Computed values

Sn2Cu3Ag3 (No. 25)
functional: MACE-MPA-0 (machine-learned potential)
volume per atom: 17.1 Å^3/atom

vacancy-ordered double perovskite TiK2Cl6 (No. 225)
functional: PET-MAD-S 1.6 (machine-learned potential)
volume per atom: 26.3 Å^3/atom
experiment: volume 26.08 Å³/atom (diffraction)

TiSeS (No. 156)
functional: r²SCAN+D3(BJ)
volume per atom: 20.8 Å^3/atom

Hg3Sn (C2/m)
functional: PBEsol
volume per atom: 25.1 Å^3/atom

WTi (No. 65)
functional: r²SCAN+rVV10
volume per atom: 15.8 Å^3/atom

C14 Laves phase CaLi2 (P63/mmc)
functional: PET-OMat-S (machine-learned potential)
volume per atom: 27.7 Å^3/atom
experiment: volume 28.97 Å³/atom (diffraction)

In2Al4As4BiP (No. 156), under an applied pressure of 4.5 GPa
functional: r2SCAN
volume per atom: 23.9 Å^3/atom

Cu7InO4 (No. 166), under an applied pressure of 8 GPa
functional: PBE
volume per atom: 12.7 Å^3/atom